Computed values

According to vdW-DF-cx, tetragonal Ca2SeS in P4/mmm, tetragonal has a volume of 24.3 Å³/atom. At the PET-OMAD-S+D3(BJ) (machine-learned potential) level, monoclinic PbSiCl6 in C2, monoclinic shows a volume of 28.0 Å³/atom. According to MACE-MPA-0 (machine-learned potential), tetragonal NbTiCa2O6 in P4/mmm, tetragonal has a volume of 12.5 Å³/atom. At the DFT (PBEsol) level, hexagonal PbFe3Hf3Ge2 in P-62m, hexagonal shows a volume of 15.8 Å³/atom. At the SevenNet-0 (machine-learned potential) level, monoclinic TiSe2O6 in P21/c, monoclinic shows a volume of 15.2 Å³/atom. As measured, it has a volume of 13.75 Å³/atom (diffraction). According to rSCAN, zinc-blende ZnS in F-43m has a volume of 19.5 Å³/atom. As measured, it has a volume of 19.09 Å³/atom (diffraction). At the DFT (PBEsol) level, trigonal SnGe3 in P3m1, trigonal shows a volume of 25.7 Å³/atom. At the PBE+rVV10L level, SrCaHfRuO6 in I-4 shows a volume of 12.6 Å³/atom. According to SevenNet-l3i5 (machine-learned potential), orthorhombic Pt2GeSi in Pmn21, orthorhombic has a volume of 16.2 Å³/atom. At the DFT (PBEsol) level, monoclinic HfO2 in P21/c shows a volume of 11.5 Å³/atom. When it is measured, the volume is 11.53 Å³/atom (diffraction). At the DFT (PBE) level, ZrSn3Si4S2O14 in Pm shows a volume of 13.3 Å³/atom. At the GFN1-xTB (tight binding) level, monoclinic SnSi5C6 in Cm, monoclinic shows a volume of 11.5 Å³/atom. According to PBE+D3(BJ), orthorhombic In2PBr in Pmn21, orthorhombic has a volume of 29.4 Å³/atom. According to WC, monoclinic CdZn2MgO4 in Pm, monoclinic has a volume of 13.0 Å³/atom. According to DFT (PBE), orthorhombic Ta3Ge2Si4 in C222, orthorhombic has a volume of 15.3 Å³/atom. According to vdW-DF, CsKRb2I2Br2 in I-4m2 has a volume of 47.8 Å³/atom. According to DFT (PBEsol), c-BAs has a volume of 13.6 Å³/atom. Experimentally, BAs (F-43m) has a volume of 13.63 Å³/atom (diffraction). According to WC, rhombohedral GaAl3Ag4O8 in R-3m, rhombohedral has a volume of 11.4 Å³/atom. According to MACE-MPA-0+D3(BJ) (machine-learned potential), orthorhombic Zn3Be2O5 in Imm2, orthorhombic has a volume of 9.7 Å³/atom. At the PET-OMAD-S (machine-learned potential) level, cubic Sn7Ge in P-43m, cubic shows a volume of 33.2 Å³/atom. According to DFT (PBEsol), tetragonal Pb2Rh in I4/mcm, tetragonal has a volume of 21.6 Å³/atom. In the lab, Pb2Rh (I4/mcm) shows a volume of 21.64 Å³/atom (diffraction). At the DFT (PBEsol) level, monoclinic Al4Ni3 in C2/m, monoclinic shows a volume of 14.0 Å³/atom. According to PBE+D4, GaAl3PSb3 in Amm2 has a volume of 26.6 Å³/atom. At the MACE-MPA-0 (machine-learned potential) level, BaSrHf2O6 in P4/mmm shows a volume of 14.5 Å³/atom.